Simulation summary

Ga<sub>5</sub>Al<sub>2</sub>Sb<sub>7</sub> [P1, #1], cadmium incorporated on the gallium sublattice (Cd<sub>Ga</sub>) (site 1 of 3), substitution level 1/10
functional: DFT (PBEsol)
ΔE<sub>sub</sub>: 0.59 eV

CsCl-type AlY, (110) face, thickness t = 15.1 Å
functional: SevenNet-l3i5 (machine-learned potential)
surface energy σ: 0.86 J/m^2

CdHgSeTe [Cm]
functional: hybrid DFT (HSE06)
theoretical electronic band gap: 0.24 eV

Nb<sub>6</sub>FeAs<sub>2</sub> [P-62m, #189], (10-10) face, thickness t = 12.2 Å
functional: hybrid DFT (HSE06)
theoretical electronic band gap: 0.00 eV

BaNi4O8 [R-3m], S substituting for Ni (site 1 of 2), 1 in 8
functional: hybrid DFT (HSE06)
remark: doubtful: the cells may be in different spin or electronic states, so their differences needn't come from the stated change
maximum local spin moment: 1.730 Bohr magnetons

ordered ScTa<sub>0.5</sub>Nb<sub>0.5</sub>O<sub>4</sub> [Immm, #71]
functional: MS-PBEl
remark: doubtful: the cell and its end members may not have kept one structure
E<sub>mix</sub> (ref. ScTaO<sub>4</sub> and ScNbO<sub>4</sub>, both Cmmm): -0.003 meV atom⁻¹

Y<sub>2</sub>Rh<sub>3</sub>Cu [R-3m, #166]
functional: DFT (LDA)
remark: doubtful: it includes the strain energy of another functional's geometry
E<sub>form</sub>: -0.64 eV/atom

Sc<sub>4</sub>IrPt<sub>2</sub>Zn [R-3m, #166], neutral scandium-on-platinum antisite defect (Sc<sub>Pt</sub>), 32-atom cell, chemical potentials of the pure elements
functional: DFT (r2SCAN)
formation enthalpy: 3.31 eV

Ca<sub>2</sub>NCl (calcium nitride chloride) [P6<sub>3</sub>/mmc, #194], (11-20) face, thickness t = 9.0 Å
functional: r2SCAN+D3(BJ)
remark: doubtful: the result may owe much to the strain of another method's geometry
theoretical E<sub>g</sub> (direct): 1.772 eV

MgCuP [P4/nmm, #129], silicon incorporated on the phosphorus sublattice (Si<sub>P</sub>), doped with 25% silicon
functional: DFT (r2SCAN)
length of lattice vector a: 3.844 Å
length of lattice vector c: 6.154 Å
average distance from the dopant site to its 9 nearest neighbors: 2.601 Å
ΔV<sub>atom</sub>/V<sub>atom</sub>: 1.303 %

Ca<sub>6</sub>ZnAl [C2/m, #12], neutral calcium-on-zinc antisite defect (Ca<sub>Zn</sub>), 32-atom simulation cell
functional: DFT (r2SCAN)
average nearest-neighbor outward relaxation at the defect site: 0.263 Å
maximum displacement of a host atom from its unrelaxed position: 0.274 Å

Ca<sub>3</sub>Mn<sub>6</sub>S<sub>2</sub>I<sub>16</sub> [Cm, #8], mid pair
functional: r2SCAN+rVV10
cell spin magnetic moment: 28 Bohr magnetons
maximum local spin moment: 4.623 Bohr magnetons
pair association energy (negative favors association): 0.023 eV

monoclinic Gd2O3 [C2/m], H substituting for O (site 3 of 5), 1 in 18
functional: DSH
theoretical maximum bandgap in the neighbourhood of the Fermi energy: 4.624 eV
theoretical energy separation between the highest filled and lowest empty states: 1.492 eV
cell spin magnetic moment: 85 Bohr magnetons
maximum local spin moment: 7.022 Bohr magnetons
lab value: Gd2O3 (C2/m): optical gap 5.1 eV (roughly, at an unstated temperature, by electron energy-loss spectroscopy, on a thinned polycrystal)

BaNb4O6 [P4/mmm]
functional: DFT (LDA)
density of states within about 0.4 eV of the Fermi energy: 0.271 states/eV per atom

skutterudite CeFe4As12, V_Fe^{×}, 34-atom cell, μi = μi(pure element)
functional: DFT (PBEsol)
formation enthalpy: 3.40 eV

Hf2PdNi3Al2 [P3m1], (11-20) surface, 4.1 Å film
functional: DFT (r2SCAN)
surface energy σ: 2.08 J/m^2

ZnReF<sub>6</sub> [R-3, #148], (11-20) face, thickness t = 5.2 Å
functional: hybrid DFT (HSE06)
EA: 3.94 eV

SbAsSSe2 [Cm]
functional: PET-OMat-S+D3(BJ) (machine-learned potential)
E<sub>form</sub>: -0.23 eV/atom

Zr<sub>2</sub>PtGe [P2<sub>1</sub>/m, #11], (100) face, thickness t = 10.2 Å
functional: hybrid DFT (HSE06)
electron work function: 3.84 eV

Sr<sub>4</sub>RuFe<sub>3</sub>O<sub>12</sub> [P4/mmm, #123]
functional: DFT (r2SCAN)
remark: doubtful
density of states within about 0.4 eV of the Fermi energy: 0.152 states/eV per atom

TiHf<sub>2</sub>NbC<sub>4</sub> [P2/m, #10], neutral hydrogen interstitial defect (H<sub>i</sub>), 32-atom cell, chemical potentials of the pure elements
functional: r2SCAN+SOC
remark: doubtful: it includes the strain energy of another functional's geometry
formation enthalpy: 1.25 eV

ordered Mg<sub>0.2</sub>Zn<sub>0.8</sub>O [Immm, #71], (010) face, thickness t = 8.5 Å
functional: rigid-ion Morse (force field)
surface energy σ: 1.03 J/m^2

ordered In<sub>0.8</sub>Al<sub>0.2</sub>P<sub>0.4</sub>As<sub>0.6</sub> [Cm, #8]
functional: hybrid DFT (HSE06)
cell volume per atom: 26.1 Å^3/atom

SrMg<sub>2</sub>F<sub>6</sub> [P-31m, #162]
functional: DFT (r2SCAN)
remark: doubtful: it includes the strain energy of another functional's geometry
E<sub>form</sub>: -3.98 eV/atom